1. Cs2SrCdCl6 [Fm-3m, #225]: PBEsol+D3 calculated band-gap energy 3.9 eV
2. FeGaGe [F-43m, #216]: SevenNet-l3i5 (machine-learned potential) (remark: without LO-TO splitting) highest Γ-point phonon frequency 194 cm-1
3. tungsten diphosphide [Cmc21, #36], +6.75% shear, axes [010] and [100]: r2SCAN calculated band-gap energy 0.0 eV [experiment: unstrained WP2 (Cmc21): band gap 0 eV (a metal, no gap)]
4. Pt5Al [P-62m, #189]: PBEsol formation enthalpy -0.4 eV/atom
5. Al3NAs2 [I-4m2, #119], under biaxial strain of +1.5% in the (001) plane: PBEsol lowest optical phonon frequency at Γ (imaginary shown as negative) 81.81 cm-1, κl,avg (300 K) 15.83 W/m-K, lattice thermal conductivity perpendicular to the c axis at 300 K 18.45 W/m-K, isotropic average of the lattice thermal conductivity tensor at 300 K in the absence of isotopic disorder 15.83 W/m-K
6. CsLi2TaS4 [I-42m, #121]: PBEsol c33 38.69 GPa, c44 6.30 GPa, Γ-point frequency of the computational cell's topmost phonon branch 428.4 cm-1, polycrystalline Poisson's ratio ν (Hill average) 0.338, speed of sound (longitudinal, polycrystalline) 3.241 km s⁻¹, transverse acoustic velocity vT in polycrystalline form 1.604 km s⁻¹
7. Sr2Ca2SbBiO [I4mm, #107], -2% strain applied along the [001] axis: WC calculated band-gap energy 0.8 eV
8. chalcopyrite magnesium silicon phosphide [I-42d, #122]: LDA cell volume per atom 20 Å3/atom [experiment: volume 20.65 Å³/atom (diffraction)]
9. molybdenum diboride [P63/mmc, #194]: r2SCAN cell volume per atom 9 Å3/atom [experiment: MoB2 (P6/mmm): volume 8.27 Å³/atom (diffraction)]
10. AgBa2TlI6 [R3, #146]: PBEsol ΘD (elastic) 79.40 K
11. ordered ScSi0.5Ge0.5Se3 [R3, #146]: r2SCAN+D3(BJ) me* 0.91 m0
12. KH2I [Pmmn]: r2SCAN lowest optical phonon frequency at Γ (imaginary shown as negative) -82.57 cm-1, mean high-frequency relative permittivity 2.200, long-wavelength index of refraction (isotropic average) 1.483
13. ordered ZnGe0.5Si0.5Sb2 [I-42m, #121]: PBEsol (remark: without LO-TO splitting) highest Γ-point phonon frequency 335 cm-1
14. InAl3N3As [P3m1, #156]: HSE06 electronic density of states near the Fermi level (within about 0.2 eV) 0.070 states/eV per atom
15. KMg4SbBi2 [P4/mmm, #123], +2.4% strain applied along the [001] axis: HSE06 calculated band-gap energy 1.3 eV
16. WAlO4 [C2/m, #12], under biaxial strain of -0.5% in the (010) plane: r2SCAN-L calculated band-gap energy 1.3 eV
17. zirconium diselenide [P21/m, #11]: HSE06 calculated band-gap energy 1.3 eV [experiment: ZrSe2 (P-3m1): band gap 1.2 eV]
18. Bi2Sn3As6 [R3m, #160]: SevenNet-l3i5 (machine-learned potential) cell volume per atom 26 Å3/atom
19. Pd2Au2Sn [I4/mmm, #139]: PBEsol+DMFT largest local d moment surviving at long times in the paramagnet 0.020 μB, highest instantaneous on-site magnetic moment of the d electrons 0.663 μB, QP mass enhancement 1.013
20. Ba2Cu3AgO4 [C2/m, #12], pressurized to 3 GPa: r2SCANh calculated minimum direct band gap 2.708 eV
21. InAl2BN4 [P-42m, #111], +1.2% strain applied along the [001] axis: PBEsol elastic strain energy 0.929 meV atom⁻¹, stress along the uniaxial loading direction (positive for tension) 2.554 GPa
22. LaY3Ag2 [P4/mmm, #123]: MACE-MPA-0 (machine-learned potential) c44 29.46 GPa, polycrystalline Poisson's ratio ν (Hill average) 0.265, speed of sound (longitudinal, polycrystalline) 3.495 km s⁻¹, transverse acoustic velocity vT in polycrystalline form 1.975 km s⁻¹, ΘD (elastic) 215.8 K
23. HfZr3Cl8 [R3m]: HSE06+D3 density 4.743 g/cc, mean nearest-neighbour distance 2.566 Å, lattice parameter along the a axis 6.712 Å, c-axis lattice parameter 19.80 Å, average distance between Zr and its 6 nearest neighbours 2.585 Å, average distance between Hf and its 6 nearest neighbours 2.556 Å
24. GaAl5P5As [Cm, #8], under biaxial strain of -2% in the (001) plane: LDA calculated band-gap energy 1.1 eV